Computed values

Compound & Space group & Case & measured & Method & Remark & Result \\
\hline
ordered YSe₀.₂₅S₁.₇₅ & P1 & - & - & r2SCAN meta-GGA & - & ΔHf -2.00 eV/atom \\
Cd₇PbS₈ & Amm2 & - & - & r2SCAN+rVV10 & doubtful: it includes the strain energy of another functional's geometry & ΔHf -0.74 eV/atom \\
ZnPS₃ & - & freestanding sheet & - & DFT-LDA & - & valence band maximum below the vacuum level 6.44 eV \\
SrP2 & P21/c & (001) surface, 5.9 Å film & bulk SrP2 (P21/c): smallest direct gap 1.5 eV (UV-vis spectroscopy) & sX-LDA & - & theoretical Eg (direct) 0.628 eV \\
LuB₁₂ & Fm-3m & - & - & rev-vdW-DF2 & - & average DOS within approximately ±0.4 eV of the Fermi level 0.075 states/eV per atom \\
CoRh₂W & - & thin (100)-oriented layer, thickness ≈ 8 Å, indexed as {0001} in the underlying hexagonal cell, Cu substituted for the outermost Co & - & r2SCAN meta-GGA & doubtful: a missing or small moment may come from starting with too little spin, or none & workfunction 5.16 eV \\
AtBr3 & Cmc21 & - & - & PET-MAD-S 1.6+D3(BJ) (machine-learned potential) & doubtful: it relaxed to a cell whose proportions differ from the given one's by over 8% & average volume per atom 36.2 A^3/atom \\
La3Zn2Ga & P4/mmm & Ag substituting for Zn, 1 in 8 & - & r2SCAN meta-GGA & - & average DOS within approximately ±0.4 eV of the Fermi level 0.860 states/eV per atom \\
CdGeO₃ & C2/c & (001) face, film thickness 10.5 Å & - & PBEsol+D3(BJ) & doubtful: it includes the strain energy of another functional's geometry & E_surf 1.09 J/m² \\
Co₂RhIr & I-4m2 & - & - & PET-OMat-S (machine-learned potential) & - & average volume per atom 12.5 A^3/atom \\
In₂Zr₄N & I4₁/amd & - & - & SevenNet-l3i5 (machine-learned potential) & - & average volume per atom 19.6 A^3/atom \\
V₂WTaS₈ & P-6m2 & substitutional N on the S site (site 4 of 4), sublattice concentration 1/24 & - & DFT-LDA & doubtful: it includes the strain energy of another functional's geometry & substitution energy E_sub 1.25 eV \\